Computed values

vdW-DF3-opt2 run on potassium hexaboride (KB6) in Pm-3m finished: formation energy from the elements = -0.05 eV per atom
LAK run on bismuth tellurium iodide (BiTeI) in P3m1 (remark: without LO-TO splitting) finished: ω_max(Γ) = 143 cm-1 [experiment: highest zone-centre phonon 150 cm⁻¹ (trigonal layered ambient-pressure phase, single crystal, polarised Raman spectroscopy)]